Simulation summary

| Compound | Symmetry | System | Method | Remark | Result | observed |
|---|---|---|---|---|---|---|
| InNZr3 | Cmcm | oxygen dopant on a nitrogen site, on 1 of 6 sublattice sites | HSEsol | - | density of states within about 0.4 eV of the Fermi level 0.393 states/eV per atom | - |
| ScAgCuAl | F-43m | neutral Al vacancy, 32-atom cell | vdW-DF-cx | - | density of states within about 0.4 eV of the Fermi level 0.433 states/eV per atom | - |
| AgInZn | P3m1 | tin dopant on an indium site, on 1 of 9 sublattice sites | r2SCAN | - | density of states within about 0.4 eV of the Fermi level 0.311 states/eV per atom | - |
| P2Pt2SrY | P-3m1 | - | r²SCAN+SOC | - | density of states within about 0.4 eV of the Fermi level 0.298 states/eV per atom | - |
| AlCu11 | P-62m | palladium dopant on a copper site (site 4 of 4), on 1 of 33 sublattice sites | HISS | doubtful | density of states within about 0.4 eV of the Fermi level 0.192 states/eV per atom | - |
| Y5Ni2Te | Fmmm | Se substituting for Te, 1 in 4 | vdW-DF-cx | - | density of states within about 0.4 eV of the Fermi level 0.993 states/eV per atom | - |
| CuMnS4Zr | Imma | neutral manganese on the zirconium site, 28 atoms per supercell | r2SCAN | - | density of states within about 0.4 eV of the Fermi level 0.330 states/eV per atom; spin polarisation near the Fermi level 91.84 %; net spin moment of the cell 19 μB; largest spin moment on one atom 3.954 μB | - |
| L12 Fe3Ge | - | - | r2SCAN | - | density of states within about 0.4 eV of the Fermi level 0.452 states/eV per atom; spin polarisation near the Fermi level -5.42 %; largest spin moment on one atom 2.748 μB | ordered moment 2.2 μB (for Fe, magnetization and Mossbauer spectroscopy) |
| Al2CuY | C2/m | - | mBEEF | - | density of states within about 0.4 eV of the Fermi level 0.488 states/eV per atom | - |
| Ag2CaZn9 | C2/m | neutral zinc vacancy defect (site 3 of 3), 36 atoms per supercell | vdW-DF3-opt2 | doubtful: a label or description may not fit the structure that was computed | density of states within about 0.4 eV of the Fermi level 0.274 states/eV per atom | - |
| Au12CuIn3 | Amm2 | neutral Au vacancy (site 5 of 7), 32-atom cell | r2SCAN | - | density of states within about 0.4 eV of the Fermi level 0.311 states/eV per atom | - |
| CrFe4Ir | F-43m | cobalt dopant on an iridium site, on 1 of 4 sublattice sites | r2SCAN | - | density of states within about 0.4 eV of the Fermi level 0.760 states/eV per atom; spin polarisation near the Fermi level 36.67 %; net spin moment of the cell 60.71 μB; largest spin moment on one atom 3.078 μB | - |
| Ga3Rh2RuSc3 | P-62m | neutral gallium on the rhodium site, 27 atoms per supercell | rMS-RPBEl | - | density of states within about 0.4 eV of the Fermi level 0.634 states/eV per atom | - |
| HfN4Nb2Zr | P3m1 | bismuth dopant on a niobium site (site 1 of 2), on 1 of 8 sublattice sites | HISS | - | density of states within about 0.4 eV of the Fermi level 0.153 states/eV per atom | - |
| Ge2HfTi2 | P4/mbm | neutral interstitial carbon, 30 atoms per supercell | vdW-DF2 | - | density of states within about 0.4 eV of the Fermi level 0.665 states/eV per atom | - |
| AlPd5Pt2 | Pbam | - | PBEsol | - | density of states within about 0.4 eV of the Fermi level 1.035 states/eV per atom | - |